- Mg4MnCdTl (space group P-1, no. 2): PBE E_f 0.1 eV/atom
- TiSn3S4Te4 (space group C2/m, no. 12): LDA (remark: doubtful: it includes the strain energy of another functional's geometry) E_f -0.5 eV/atom
- BAlNP (space group Pmc21, no. 26): RPBE (remark: doubtful: it includes the strain energy of another functional's geometry) E_f -0.4 eV/atom
- GaAl2P2As (space group P3m1, no. 156): PET-OMat-S (machine-learned potential) E_f -0.5 eV/atom
- SbTeI (space group P21/c, no. 14): rev-vdW-DF2 E_f -0.3 eV/atom [expt.: SbTeI (C2/m): formation enthalpy = -55.9 kJ/mol (at 298 K, by electromotive force measurements)]
- δ-WN: PBE+SOC E_f -0.1 eV/atom [expt.: formation enthalpy = -24.5 kJ/mol, or -0.127 eV/atom (δ, WC-type, 298 K)]
- Cs4Ge3S3 (space group Fmm2): r²SCAN E_f -0.7 eV/atom
- NbFeCo3Cu3 (space group P-4m2, no. 115): PBEsol E_f 0.1 eV/atom